Computed values

WC gives antiperovskite Co$_{3}$GaN a magnetic moment of 0.5 μB/atom. DFT (r2SCAN) gives BaSrRu2O6 (Pmma) (Pmma order with 33% unlike pairs) (remark: doubtful: it includes the strain energy of another functional's geometry) an energy relative to the Imm2 ordering of -5.630 meV atom⁻¹. DFT (PBE) predicts that CsTlBr2 (P-3m1) has a B$_{0}$ of 13 GPa. PBE0@PBE predicts that SnOS (P2$_{1}$3, No. 198) has a theoretical E$_{gap}$ of 1.6 eV. DFT (PBE) predicts that BaZrAl$_{4}$Ge$_{4}$ (P2/m, No. 10) (-1% (001) biaxial strain) has a largest Ba–ligand distance in the first coordination shell of 3.687 Å and a perpendicular strain ε$_{⊥}$ along the (001) normal of 1.241 %. Experiment gives unstrained TiO2 (anatase, I41/amd) a hole mass of 0.8 m_e (298 K). AM05 gives TiO$_{2}$ (P4$_{2}$/nmc, No. 137) (cell parameters taken from HfO$_{2}$) a m$_{h}$* (harmonic average over directions) of 1.241 m_0. When Bi2Te1.5S1.5 (alloy, R-3m) is measured, the band gap is 0.2 eV (ARPES at 10-80 K). r2SCAN+D4 predicts that Bi4S3Te3 (C2/m) has a theoretical E$_{gap}$ of 0.0 eV. DFT (PBE) gives Cd$_{6}$TeS$_{2}$Se$_{3}$ (C2, No. 5) a ΔE$_{f}$ of -0.7 eV per atom. DFT (PBEsol) gives HfSiC2 (R3m) (remark: doubtful) a m$_{h}$* (harmonic average over directions) of 1.118 m_0. PET-OMat-S (machine-learned potential) gives ScAlP$_{2}$ (P3m1, No. 156) a single-crystal elastic constant C44 of 8.83 GPa, a Voigt-Reuss-Hill Poisson ratio ν$_{VRH}$ of 0.396, a longitudinal sound velocity v$_{l}$ (polycrystalline) of 6.070 km s⁻¹, a transverse wave speed c$_{T}$ in a polycrystalline solid of 2.519 km s⁻¹ and a Debye temperature from elastic constants of 296.1 K. rev-vdW-DF2 gives WSbI (P-6m2, No. 187) a N(E) within ~0.2 eV of E$_{F}$ of 0.928 states/eV per atom. DFT (PBEsol) predicts that TiLi$_{2}$Al (Fm-3m, No. 225) has a N(E) within ~0.2 eV of E$_{F}$ of 0.575 states/eV per atom, an average Fermi velocity of 3.366 10⁵ m/s, a Voigt–Reuss–Hill shear modulus of 49.50 GPa, an aggregate Young's modulus Y (VRH) of 117.3 GPa, a single-crystal elastic constant C11 of 96.01 GPa and a single-crystal elastic constant C12 of 45.02 GPa. DFT (r2SCAN) predicts that SrGa$_{2}$ (P6/mmm, No. 191) (cell parameters taken from CaGa$_{2}$) has a Fermi-level density of states of 0.430 states/eV per atom and an average Fermi velocity of 6.793 10⁵ m/s. optB88-vdW predicts that Ge$_{2}$BiSb$_{3}$S$_{8}$ (C222, No. 21) has a theoretical E$_{gap}$ of 0.0 eV. non-SCC DFTB (tight binding) predicts that α-cristobalite SiO$_{2}$ (+3% (110) biaxial strain) has an E$_{strained}$ − E$_{unstrained}$ of 3.364 meV atom⁻¹ and an average in-plane stress (σ$_{xx}$ + σ$_{yy}$)/2 (tensile > 0) of 1.323 GPa. DFT (LDA) gives Ir$_{2}$NiSi$_{6}$ (Immm, No. 71) a ΔE$_{f}$ of -0.5 eV per atom.